Simulation summary

Cs$_3$MoO$_3$Br$_3$ (R3); hybrid DFT (HSE06); calculated VBM–CBM gap: 3.93 eV
NbMoCr$_3$C$_2$ (Cm), uniaxial strain ε = -1% along [001]; HSEsol; calculated VBM–CBM gap: 0.00 eV
Y$_3$IrCuNiAl$_3$ (P$\bar{6}$2m); DFT-PBEsol; calculated VBM–CBM gap: 0.00 eV
Au$_5$Bi (P2/m); DFT-PBEsol; calculated VBM–CBM gap: 0.00 eV
Cu$_2$CoSn (F$\bar{4}$3m), fixed Au$_2$CoSn cell; BEEF-vdW; calculated VBM–CBM gap: 0.00 eV
Al$_2$TaNbO$_8$ (Pnc2), 12 GPa; PBE0@PBE; calculated VBM–CBM gap: 5.78 eV
Ag3CuS2 (I41/a); DD-r2SCANH; calculated VBM–CBM gap: 1.94 eV; vs experiment: Ag3CuS2 (tetragonal, I41/amd): band gap = 1.05 eV (298 K, direct, approximate value)
Be2ZnSe2Te (I-4m2); hybrid DFT (HSE06); calculated VBM–CBM gap: 2.92 eV
MoIrSi (Pnma); hybrid DFT (HSE06); calculated VBM–CBM gap: 0.00 eV
K2Se5 (C2/m), at 4 GPa; hybrid DFT (HSE06); calculated VBM–CBM gap: 1.29 eV
Sc$_5$Cu$_4$Al (P4/mmm), uniaxial strain ε = +3% along [100]; hybrid DFT (HSE06); calculated VBM–CBM gap: 0.00 eV
Ti3Ru3Si2Ge (P-6); hybrid DFT (HSE06); calculated VBM–CBM gap: 0.00 eV
Ba$_2$InSbP (P2$_1$/m), 2 GPa; DFT-PBEsol; calculated VBM–CBM gap: 0.00 eV
CoAuCu3In (P3m1), on the lattice of PdAuCu3In; HSEsol; calculated VBM–CBM gap: 0.00 eV
Cs2PdS2 (Cmc21); evGW0@r2SCAN; calculated VBM–CBM gap: 2.72 eV
InB$_4$P$_3$N$_2$ (R3m); GFN1-xTB (tight binding); calculated VBM–CBM gap: 0.00 eV
InAl$_7$N$_2$P$_6$ (Pmm2), uniaxial strain ε = +2.4% along [010]; DFT-PBEsol; calculated VBM–CBM gap: 0.00 eV
C$_5$P$_4$ (R3c); HSE06+D3(BJ); calculated VBM–CBM gap: 3.43 eV
Ba2Cu2PAs (P-6m2), -1.5% biaxial strain in the (10-10) plane; SCAN+rVV10; calculated VBM–CBM gap: 0.00 eV
Cs2BaTe2 (Ibam), on the lattice of Cs2PbTe2; hybrid DFT (HSE06); calculated VBM–CBM gap: 3.04 eV
BaCaSr$_2$Zn$_2$Bi$_4$ (Cm); B3PW91; calculated VBM–CBM gap: 0.53 eV
Li9BiSb2 (Immm); mTASK; calculated VBM–CBM gap: 2.15 eV
VNbCo6 (P-6m2); rVV10; calculated VBM–CBM gap: 0.00 eV
In$_2$Ga$_2$PAs$_3$ (Cc), P1 chemical order, 58% hetero-pairs; HSE03; calculated VBM–CBM gap: 0.64 eV
C$_{14}$H$_{20}$MnN$_2$S$_{10}$ (P$\bar{1}$); GW (G₀W₀@r2SCAN); calculated VBM–CBM gap: 3.38 eV
PbAsSe (Pnna); DFT (LDA); calculated VBM–CBM gap: 0.00 eV
Li3PS4 (I-42m); hybrid DFT (HSE06); calculated VBM–CBM gap: 4.09 eV
LiGaSe$_2$ (Ibam); rev-vdW-DF2; calculated VBM–CBM gap: 1.52 eV; vs experiment: LiGaSe2 (Pna21): band gap = 3.66 eV (at 80 K, from the optical absorption edge, on a single crystal)
Pb$_2$CdSeTe$_2$ (I4/mmm); DFT (r2SCAN) (remark: doubtful: the gap is so narrow that the bands may be crossed or inverted); calculated VBM–CBM gap: 0.09 eV
Rb$_2$ZrBr$_6$ (Fm$\bar{3}$m); hybrid DFT (HSE06); calculated VBM–CBM gap: 3.92 eV
Sr2Li2STeF2 (P4mm); rev-vdW-DF2; calculated VBM–CBM gap: 2.32 eV
Cs$_4$Tl$_4$Te$_4$SeS (P$\bar{1}$), (001) plane strained biaxially by -2.25%, remaining dimensions unchanged; DFT-PBEsol; calculated VBM–CBM gap: 0.00 eV